{"formula": "Na3TaF8", "sg": "C2/c, #15", "case": "(100) plane strained biaxially by -2%", "xc": "B1WC", "computed smallest direct gap [eV]": 6.873}
{"formula": "SrTiSb2O8", "sg": "C2/c, #15", "xc": "DFT (PBEsol)", "computed smallest direct gap [eV]": 2.262}
{"formula": "brannerite-type ZnV2O6", "xc": "HSE12", "computed smallest direct gap [eV]": 4.138, "measured": "smallest direct gap = 2.6 eV (powder, diffuse reflectance)"}
{"formula": "Ta2O5", "sg": "C2/m, #12", "case": "-2.25% (010) biaxial strain, out-of-plane dimension fixed", "xc": "hybrid DFT (HSE06)", "computed smallest direct gap [eV]": 4.961, "hole mass (harmonic mean over directions) [m_e]": 1.219, "measured": "unstrained Ta2O5 (Amm2): band gap = 4.0 eV (powder, diffuse reflectance)"}
{"formula": "Ca3Cu2Zn2P4", "sg": "P-3m1, #164", "xc": "r²SCAN0", "remark": "doubtful", "computed smallest direct gap [eV]": 2.057}
{"formula": "In2AlSb2As", "sg": "Cm, #8", "xc": "hybrid DFT (HSE06)", "computed smallest direct gap [eV]": 0.755}
{"formula": "MgSn2ZnTe4", "sg": "Pmm2, #25", "xc": "hybrid DFT (HSE06)", "computed smallest direct gap [eV]": 0.808}
{"formula": "CuTePSe", "sg": "R3m, #160", "xc": "SCAN+rVV10", "remark": "doubtful: the gap is so narrow that the bands may be crossed or inverted", "computed smallest direct gap [eV]": 0.114}